SnSi₃ (R3m, #160), +4.5% equibiaxial strain in (0001), other strain components zero; PBEsol; avg. NN distance rNN 2.469 Å; minimum distance from Si to its nearest neighbors 2.371 Å; maximum first-shell bond length around silicon 2.638 Å
Ti₄Si₃Ge (Cmmm, #65), +1.2% [010]/[001] shear strain; LDA; avg. NN distance rNN 2.587 Å; minimum distance from Si to its nearest neighbors 2.560 Å; maximum first-shell bond length around silicon 2.840 Å
BaSr2Ru3O9 (P4/mmm), +0.8% biaxial strain in the (100) plane; MACE-MPA-0 (machine-learned potential); atomic volume 13.0 Å3/atom
In₃GaSe₄ (P3m1, #156), under biaxial strain of -1% in the (11-20) plane; PBE+D3(BJ); strain along the (11-20) plane normal 0.528 %
SbGa₂P₃ (I-4m2, #119); PBEsol (remark: doubtful: the cell is unstable against strain in DFT); single-crystal elastic constant C11 95.19 GPa; single-crystal elastic constant C12 29.99 GPa; single-crystal elastic constant C13 53.74 GPa; single-crystal elastic constant C33 122.5 GPa; single-crystal elastic constant C44 -587.5 GPa
CrNiAs (P-62m, #189), under biaxial strain of -2.4% in the (0001) plane; PBEsol; atomic volume 12.5 Å3/atom; vs experiment: unstrained CrNiAs (P-62m): volume 13.09 Å³/atom (diffraction)
zinc oxide (P6₃/mmc, #194); r2SCAN+D3(BJ); atomic volume 13.6 Å3/atom; vs experiment: ZnO (P63mc): volume 11.80 Å³/atom (diffraction)
PbBi₂SnO₆ (R3, #146); PBE; formation enthalpy -1.24 eV per atom